formula	space group	system	theory	remark	result	experiment
half-Heusler TiPtGe	-	-	PET-MAD-S 1.6 (machine-learned potential)	-	V/N 17.5 Å^3/atom	-
alpha-GaPO4	P3121	-	LDA	-	lowest zone-center optical phonon frequency (negative if imaginary) 48.85 cm⁻¹; relative permittivity εr (electronic contribution, averaged over directions) 2.781; directionally averaged long-wavelength refractive index 1.668; Δn (ne − no) 0.020	electronic permittivity 2.57 (optical), refractive index 1.603 (quartz type, at 589 nm)
TaSi7C8	R3m, No. 160	-	PET-OMat-S (machine-learned potential)	-	K0 204 GPa	-
Sr2SnRuO6	I4/m	-	MACE-MPA-0 (machine-learned potential)	without LO-TO splitting	ω_max(Γ) 681 cm⁻¹	-
4H-SiC	P63mc	-0.8% uniaxial strain along [0001]	PBEsol	-	εs 10.6	unstrained SiC (4H, P63mc): static permittivity 10.2
YB3O6	Ibam, No. 72	-2.4% biaxial strain in the (100) plane	r2SCAN	-	electron band mass 0.89 mₑ	-
BiPb2TaO6	Fm-3m, No. 225	-	PBE	-	V/N 15.9 Å^3/atom	-
AlAs	P6_3/mmc, No. 194	-	LDA	-	lowest zone-center optical phonon frequency (negative if imaginary) -133.1 cm⁻¹	-
ordered Sn0.2Si0.8C	P3m1, No. 156	-	PBEsol	-	electron band mass 0.34 mₑ	-
Ge2SiN4	Cc, No. 9	-1.5% biaxial strain in the (001) plane	PBE+D3	-	calculated Eg^dir 2.784 eV	-
Ta2ZrSi6	C222	-	PBE	-	E_f -0.51 eV per atom	-
CaPb3	Pm-3m, No. 221	-	PBE	doubtful	density of states within about 0.2 eV of the Fermi energy 0.384 states/eV per atom; mean magnitude of the group velocity on the Fermi surface 4.842 10⁵ m/s	-
RbTlBi2O4	C2, No. 5	-2% uniaxial strain along [100]	PBE+D3(BJ)	-	directional harmonic mean hole mass ⟨1/mh*⟩⁻¹ 2.137 mₑ	-
ordered SrHf0.5Ti0.5O3	Amm2, No. 38	-	r2SCAN	-	V/N 13.1 Å^3/atom	-
cubic perovskite SrZrO3	-	at 5 GPa, started as Pmmm	rigid-ion Morse (force field)	-	V/N 14.0 Å^3/atom	SrZrO3 (Pnma) at ambient pressure: volume 13.79 Å³/atom (diffraction)
C3Si	P3m1, No. 156	-	PBEsol	without LO-TO splitting	ω_max(Γ) 1104 cm⁻¹	-
LaScO3	P3m1, No. 156	at 1.5 GPa	HSE06	-	calculated energy band gap 5.11 eV	LaScO3 (Pnma) at ambient pressure: band gap 6.0 eV (onset of optical conductivity)
L12-ordered Fe3Pt	-	-1% uniaxial strain along [001]	TPSS	-	magnetization M 2.08 Bohr magnetons per atom	unstrained Fe0.75Pt0.25 (alloy, Fm-3m): saturation moment per atom 2.2 μB (magnetization)
Mo	Im-3m	at 3 GPa	rev-vdW-DF2	-	density of states within about 0.2 eV of the Fermi energy 0.635 states/eV per atom; mean magnitude of the group velocity on the Fermi surface 8.076 10⁵ m/s	-
AuAg	Pm, No. 6	+2.25% shear strain between [010] and [001]	PBEsol	-	density of states within about 0.2 eV of the Fermi energy 0.258 states/eV per atom; E(ε) − E(0) 0.702 meV atom⁻¹; shearing stress 0.578 GPa	-
ordered Co2Si0.25Ge0.75	Imm2, No. 44	-	PBEsol	-	density of states within about 0.4 eV of the Fermi energy 1.159 states/eV per atom	-
Tl2Ba2CuO6	I4/mmm, No. 139	-	r2SCAN	doubtful: it includes the strain energy of another functional's geometry	E_f -1.62 eV per atom	-
HfGeO4	P-421m	-	WC	-	calculated Eg^dir 2.496 eV	-
Cs2LiGaI6	P4/mmm, No. 123	-	PBEsol	-	V/N 38.3 Å^3/atom	-